DFT-PBEsol predicts that Sb substituting for Se (site 6 of 7) in a sheet of Pt4Se7Te (7.14% Sb) has a z_max − z_min of the atomic positions of 7.785 Å, a ⟨dNN⟩ (dopant site, 3-fold coordination) of 2.659 Å and a change in the in-plane area per atom of 1.235 %.

DFT (LDA) gives BiSbSe4Sn (R3m, rhombohedral) a mean atomic volume of 26.2 Å^3/atom.

DFT-r2SCAN gives CoCrSi2 (P21) a net magnetic moment μ of 0.19 μ_B/atom.

DFT (LDA) gives neutral v_S (site 4 of 4) in MgS4SeZn4 (Cm, monoclinic) (pure-element reservoirs, 30-atom supercell) (remark: doubtful: it includes the strain energy of another functional's geometry) a formation enthalpy of 4.39 eV.

When bulk In (I4/mmm) is measured, the band gap is 0 eV (a metal, no gap). DFT-PBE predicts that the (0001) face of In (P63/mmc, hexagonal) (19.4 Å thick layer) has a calculated energy gap of 0.00 eV.

DFT-PBEsol predicts that Al2NiPt (Pmn21, orthorhombic) (remark: doubtful: it includes the strain energy of another functional's geometry) has a formation enthalpy of -0.77 eV per atom.

DFT-PBE predicts that ordered Si0.5Ge0.5 (P3m1, trigonal) has a mean atomic volume of 22.1 Å^3/atom.

DFT-PBEsol predicts that ordered Cd0.25Zn0.75O (P3m1, trigonal) has a mean atomic volume of 12.8 Å^3/atom.

r2SCAN+rVV10 predicts that Nb substituting for W in hexagonal WSi2 (P6222) (1 in 9) has a calculated gap between the highest occupied and lowest unoccupied levels of 0.000 eV.

DFT-PBEsol predicts that AgAu3Pt (P1, triclinic) has a mean interatomic distance between platinum and its 12 nearest neighbouring atoms of 2.849 Å.

DFT-PBE gives the (0001) face of Ga3Ni2 (P-3m1, trigonal) (14.8 Å thick layer) an average nearest-neighbor distance ⟨dNN⟩ of 2.455 Å, a film thickness measured between the outermost atomic centers of 13.36 Å and a smallest interatomic separation of 2.412 Å.

RPBE+D3 gives the (111) face of B6La (Pm-3m, cubic) (11.9 Å thick layer) (remark: doubtful: it includes the strain energy of another functional's geometry) an E_surf of 1.85 J/m^2.

DFT-r2SCAN predicts that the (100) surface of D023-ZrGa3 (I4/mmm) (6.0 Å film) (remark: doubtful: it includes the strain energy of another functional's geometry) has an E_surf of 1.36 J/m^2.

MACE-MPA-0 (machine-learned potential) predicts that N6Nb3TaV2 (P3m1, trigonal) has an elastic stiffness constant C44 of 80.57 GPa and a polycrystalline Poisson's ratio ν (Hill average) of 0.325.

AM05 gives Cd4HgMgS5Se (Cm, monoclinic) a reciprocal of the direction-averaged inverse hole effective mass of 0.369 m0 and a formation energy referenced to the Cm phases of MgCd4HgSe6 and MgCd4HgS6 of 5.556 meV/atom.

DFT-PBEsol gives the (11-20) face of LaO3Y (P3m1, trigonal) (5.7 Å thick layer) an E_vac − E_CBM of 1.32 eV.

PBE+D3(BJ) predicts that a freestanding sheet of Cr2GeSiTe6 (R3, rhombohedral) (1 monolayer) has a formation enthalpy of -0.07 eV per atom.

HSE06+D3(BJ) predicts that the (100) surface of VNbO4 (Imm2) (5.9 Å film) has a maximum local spin moment of 1.341 μB.

PBE+D3(BJ) gives TaMoSe4 (P-6m2) an electronic density of states near the Fermi level (within about 0.4 eV) of 0.367 states/eV per atom.

DFT-PBEsol predicts that the (110) surface of chalcopyrite AgGaSe2 (I-42d) (4.2 Å film) has an E_surf of 0.30 J/m^2.

DFT-PBEsol gives the (11-20) face of wurtzite AlP (3.9 Å thick layer) an E_surf of 0.79 J/m^2.

vdW-DF-cx predicts that Al7Th4Zn (P2/m, monoclinic) (dopants far apart) has an electronic density of states near the Fermi level (within about 0.4 eV) of 0.848 states/eV per atom.

DFT-PBEsol predicts that the (11-20) surface of NiPt (P-6m2) (6.7 Å film) has an electronic density of states near the Fermi level (within about 0.2 eV) of 1.629 states/eV per atom, a spin polarisation of the electronic states near the Fermi level of -47.96 % and a maximum local spin moment of 0.830 μB.

DFT-PBE predicts that neutral v_Co in B20 CoGe (P213, cubic) (32-atom host supercell, Co-rich regime) has a formation enthalpy of 0.57 eV.